Simulation summary

GGA-PBEsol gives hexagonal molybdenum phosphide (-1.5% [11-20] uniaxial strain) a unit cell dimension a of 3.206 angstrom, a cell length c of 3.182 angstrom, a calculated density of 7.515 g/cc, an average distance from each atom to its closest neighbor of 2.431 angstrom, a shortest bond length from Mo to its first coordination sphere of 2.431 angstrom and a longest Mo–X distance (X = first-shell neighbor) of 2.439 angstrom. In the lab, unstrained MoP (P-6m2) shows a = 3.22, c = 3.19 Å and a density of 7.34 g/cm³.